Calculated properties

crystal & space group & case & functional & remark & result & measured \\
\hline
4H-Ag & No. 194 & initial space group P63/mmc & PBE+D3(BJ) & - & volume 16.9 Å^3/atom & volume = 18.04 Å³/atom (diffraction) \\
BaAlGa & P-6m2 & - & r2SCAN meta-GGA & - & softest optical mode frequency at q = 0 (negative if unstable) 86.84 cm-1; 300 K lattice-scattering resistivity in the basal plane 57.15 μΩ cm; phonon contribution to the c-axis resistivity at 300 K 199.5 μΩ cm; dimensionless electron–phonon coupling λ$_{el}$-ph 0.451; conduction-electron mean free path at 300 K 4.424 nm & - \\
Ga$_{3}$N$_{2}$Sb & No. 119 & - & DFT (PBEsol) & - & enthalpy of formation -0.14 eV per atom & - \\
Zr3NbN4 & P4/mmm & - & DFT (PBE) & doubtful: it includes the strain energy of another functional's geometry & enthalpy of formation -1.56 eV per atom & - \\
ordered Ta$_{0.5}$Nb$_{0.5}$Mo & No. 10 & - & optB86b-vdW & - & N(E) within ~0.2 eV of E$_{F}$ 0.660 states/eV per atom; Fermi-surface average of v$_{F}$ 6.077 10⁵ m/s & - \\
LaVBN & No. 129 & - & DFT (PBEsol) & - & enthalpy of formation -0.82 eV per atom & - \\
CuAu-ordered GaP$_{0.5}$As$_{0.5}$ & - & - & PET-OMAD-S (machine-learned potential) & - & volume 21.4 Å^3/atom & - \\
rutile GeO$_{2}$ & No. 136 & (100)-plane biaxial strain: +4.5% & DFT-LDA & - & volume 9.7 Å^3/atom & unstrained GeO2 (P42/mnm): volume = 9.26 Å³/atom (diffraction) \\